Simulation summary

DFT-HSE06 run on Sc₂VAlO₆ [R3, no. 146], silicon on the aluminum site (Si(Al)), 1/4 substitution (remark: doubtful: the run may have ended in a false, metastable or unconverged electronic or spin state) finished: calculated largest energy gap near the Fermi level = 2.050 eV, calculated E_LUMO − E_HOMO = 0.000 eV, largest on-site spin moment = 1.832 μ_B
r²SCAN+rVV10 run on α-GeSe [Pnma], O substituting for Se, 1 in 16 finished: calculated largest energy gap near the Fermi level = 1.173 eV, calculated E_LUMO − E_HOMO = 1.173 eV; vs observed: undoped GeSe (Pnma): band gap 1.0 eV (single crystal, optical absorption)